First-principles data

We ran PBEsol on Ag2TiSe3 (Imm2) (remark: doubtful) and found that its CBM effective mass is 1.22 mₑ.

When KBaSb (F-43m) is calculated with PET-OMat-S (machine-learned potential), the V/N is 47.4 Å³/atom.

In experiments on ZrS (P4/nmm), the volume is 19.88 Å³/atom (diffraction). When WC-type ZrS (P-6m2) is calculated with LDA, the V/N is 17.0 Å³/atom.

When Y2CoRh2Ge (C2/m) is calculated with MS2 (remark: doubtful: it includes the strain energy of another functional's geometry), the alloy formation enthalpy from the R-3m parent compounds Y2Rh3Ge and Y2Co3Ge is -1.361 meV per atom.

When Ca2Zn3S4Te (R3m) is calculated with r2SCAN, the formation energy from the elements is -1.19 eV/atom.

When WAlO4 (Cmmm) (+2% equibiaxial strain in (001)) is calculated with LDA (remark: without LO-TO splitting), the top zone-centre optical mode is 852 1/cm.

When NiSn2 (Fm-3m) is calculated with rSCAN (remark: doubtful: it includes the strain energy of another functional's geometry), the formation energy from the elements is -0.12 eV/atom.

We ran MACE-MPA-0 (machine-learned potential) on LuGaO3 (Imma) and found that its V/N is 11.1 Å³/atom.

When CsNaCdTe2 (I-4m2) is calculated with r2SCAN, the V/N is 36.8 Å³/atom.

We ran r2SCAN on RbY2AgS4 (P-6m2) and found that its formation energy from the elements is -1.85 eV/atom.

We ran LDA on Mg2Sn2Se3Te (Cm) (-3% equibiaxial strain in (100)) and found that its V/N is 23.7 Å³/atom.

We ran PBEsol on NiAs-type IrSb (uniaxial strain ε = +1.2% along [1-100]) (remark: without LO-TO splitting) and found that its top zone-centre optical mode is 182 1/cm.

We ran PET-OMat-S (machine-learned potential) on GaAl2N2As (I-4m2) and found that its min. optical phonon freq. at Γ (imag. as negative) is 127.2 1/cm.

We ran HSE06 on K2Ba2BiSb (P-4m2) (-0.75% biaxial strain in the (100) plane) and found that its calculated electronic band gap is 1.46 eV.

We ran r2SCAN on Hf2Ge (I4/mcm) (+1% uniaxial strain along [110], other dimensions held) and found that its min. optical phonon freq. at Γ (imag. as negative) is 90.27 1/cm.

We ran PBEsol on LiAgAl2S4 (I-42m) and found that its average electronic part of the relative permittivity is 5.221, its polarization-averaged long-wavelength refractive index is 2.285 and its birefringence (n_e − n_o) is 0.043.

We ran r2SCAN on Y6C3SeS2 (C2/m) and found that its formation energy from the elements is -1.55 eV/atom.

We ran PBEsol on Ti2ZrVGe2 (P-4m2) (-1.5% equibiaxial strain in (001), other strain components zero) (remark: without LO-TO splitting) and found that its top zone-centre optical mode is 331 1/cm.

We ran HSE06 on RbCdYBr6 (P312) and found that its a is 7.263 Å, its lattice constant c is 7.672 Å, its density is 3.630 g/cm3, its mean NN distance is 2.877 Å and its Br–neighbour distance averaged over the 2 closest atoms is 2.801 Å.

Measurements on Mg2GeO4 (Fd-3m) find a highest zone-centre phonon of 777 cm⁻¹ (powder, Raman). When γ-magnesium orthogermanate is calculated with PBEsol (remark: without LO-TO splitting), the top zone-centre optical mode is 745 1/cm.

When NH4At (Imm2) is calculated with PBEsol+D3, the CBM effective mass is 0.25 mₑ.

We ran BEEF-vdW on Fe8Ga2AlZn (P-1) (remark: doubtful: it includes the strain energy of another functional's geometry) and found that its alloy formation enthalpy from the C2/m parent compounds Fe4GaAl and Fe4GaZn is -2.234 meV per atom.

When HfZr2C3 (P3m1) is calculated with HSE06, the formation energy from the elements is -0.37 eV/atom.

We ran r2SCAN+D3(BJ) on Mo3WS4Se4 (P1) and found that its density is 6.598 g/cm3, its mean NN distance is 2.439 Å, its a is 6.462 Å, its cell length b is 6.462 Å, its lattice constant c is 6.615 Å and its Mo–neighbour distance averaged over the 6 closest atoms is 2.464 Å.